As measured, BaZr0.5Sn0.5O3 (alloy, Pm-3m) has a band gap of 4.2 eV (UV-vis diffuse reflectance at room temperature).
Q: What does LDA give for Ba2ZrSnO6 (space group Fm-3m)?
A: The computed band gap is 4.34 eV.

Task: estimate the r2SCAN result for rock-salt CaTe (+4.5% biaxial strain parallel to (110)).
Answer: energy relative to the unstrained cell 30.43 meV/atom and mean in-plane stress, positive in tension 3.169 GPa

Task: estimate the r2SCAN result for Mg2LaZn2 (space group I4/mmm).
Answer: lowest optical phonon at the zone centre (negative if imaginary) 96.20 cm⁻¹

Q: What does optPBE-vdW give for HgZnS2 (space group Pmn21)?
A: The lowest optical phonon at the zone centre (negative if imaginary) is 19.46 cm⁻¹.